HSE06 predicts that monoclinic La₈AsP₃Se₄ in C2, #5 (remark: doubtful: it includes the strain energy of another functional's geometry) has an energy of formation of -2.1 eV per atom.
LDA predicts that a neutral Sr antisite on the In site (site 3 of 4) in tetragonal SrMg₂In₉ in P4/mmm, #123 (24-atom supercell, referenced to the pure elements) (remark: doubtful: it includes the strain energy of another functional's geometry) has a defect formation energy of -0.9 eV.
HSE06 predicts that Al-site P in tetragonal NiAl₂O₄ in I4₁/amd, #141 (substitution level 1/8) has a density of states within about 0.4 eV of the Fermi level of 0.025 states/eV per atom, a spin polarisation near the Fermi level of -99.99 %, a net spin moment of the cell of 6 μB and a largest spin moment on one atom of 1.441 μB.
MACE-MPA-0 (machine-learned potential) gives a neutral Hf antisite on the Nb site in trigonal HfNbTe₄ in P-3m1, #164 (24-atom supercell, referenced to the pure elements) (remark: doubtful: it includes the strain energy of another functional's geometry) a defect formation energy of -1.2 eV.
PBEsol gives the (11-20) hexagonal IrPd₅ surface in P-6m2, #187 (d_slab = 8.2 Å) a density of states within about 0.2 eV of the Fermi level of 1.960 states/eV per atom.
HSE06 gives the (0 1 0) orthorhombic Mg₂Cd₃S₄Se surface in Imm2, #44 (d_slab = 8.2 Å) a mean distance to the nearest neighbour of 2.458 Å, a distance between the film's outermost nuclei of 6.694 Å and a shortest distance between two atoms of 2.377 Å.
PBEsol predicts that monoclinic NaSnF₂Br in P2₁/m, #11 has a lattice constant a of 6.562 Å, a lattice constant b of 4.045 Å, a lattice constant c of 7.876 Å, a density of 4.219 g/cm³, a mean distance to the nearest neighbour of 2.371 Å and a β of the conventional cell of 102.1 °.
SevenNet-l3i5 (machine-learned potential) predicts that Se substituting for Te in La3Te4 in I-43d (1 in 16) has a substitution energy of -0.5 eV.
HSE06 gives a neutral Au vacancy (next to 10 Au and 2 Ti) in TiAu8 in I4/mmm (27-atom cell) a density of states within about 0.4 eV of the Fermi level of 0.500 states/eV per atom.
r2SCAN+rVV10 gives the (1 1 0) cubic YAg₂Al surface in Fm-3m, #225 (d_slab = 7.1 Å) a calculated band gap of 0.0 eV.
r2SCAN predicts that a neutral V vacancy in Mg3VO4 in Pm-3m (32-atom cell) (remark: doubtful: the moment doesn't fit the electron count, so bands are partly filled on this k-mesh) has a net spin moment of the cell of 1.418 μB and a largest spin moment on one atom of 2.427 μB.
r2SCAN predicts that Bi-site Fe in tetragonal Cu₂InBi₂Se₂O₄ in I4/mmm, #139 (substitution level 1/8) has a density of states within about 0.4 eV of the Fermi level of 0.230 states/eV per atom, a spin polarisation near the Fermi level of -1.92 %, a net spin moment of the cell of 3.039 μB and a largest spin moment on one atom of 2.607 μB.
MACE-MPA-0 (machine-learned potential) predicts that Cu substituting for Mg in MgGeAs2 in I-42d (1 in 8) has a substitution energy of 1.2 eV.
PBEsol gives tetragonal DyIr₂Si₂ in I4/mmm, #139 a lattice constant a of 4.041 Å and a lattice constant c of 9.895 Å. Experiment gives it a = 4.029, c = 9.856 Å.
HISS+SOC predicts that W-site Zr (11-fold site) in monoclinic WAl₃ in C2/m, #12 (25% Zr doping) has a density of states within about 0.4 eV of the Fermi level of 0.244 states/eV per atom.
PBEsol gives a neutral missing Co atom in cubic ScCoCuSn in F-43m, #216 (32-atom supercell, referenced to the pure elements) a defect formation energy of 0.0 eV.
HSE06 gives Sr-site Ca in cubic Sr₃Ta₄O₁₂ in Im-3, #204 (substitution level 1/6) a density of states within about 0.4 eV of the Fermi level of 0.142 states/eV per atom.
PBEsol+SOC gives the (1 0 0) tetragonal MnFe₂Pt surface in I4/mmm, #139 (d_slab = 3.6 Å) (remark: not the ground state) a surface energy of 2.2 J/m².
r2SCAN gives the (1 0 0) tetragonal In₂BP₃ surface in I-4m2, #119 (d_slab = 3.7 Å) an ionization potential of 4.8 eV.
BLYP predicts that TiHf6Zr2 in Amm2 (remark: doubtful: it includes the strain energy of another functional's geometry) has an energy of mixing from TiZr8 and TiHf8 in the P6/mmm structure of -10.36 meV/atom.
PBEsol gives Ta5Mo in P-3m1 a bulk modulus of 218 GPa.
GW (G₀W₀@r2SCAN) gives rhombohedral Ba₃Y₄O₉ in R3, #146 a calculated widest gap near the Fermi level of 4.679 eV and a calculated gap between filled and empty levels of 4.679 eV. Measurements on it find a band gap of 5.59 eV (powder, diffuse reflectance).
GAM predicts that the (11-20) hexagonal CaCuSb surface in P6₃/mmc, #194 (d_slab = 4.4 Å) has a surface energy of 0.6 J/m².
HSE06 predicts that the (1 0 0) monoclinic MgPb₄Se₅ surface in C2/m, #12 (d_slab = 18.3 Å) has a calculated smallest direct gap of 1.544 eV.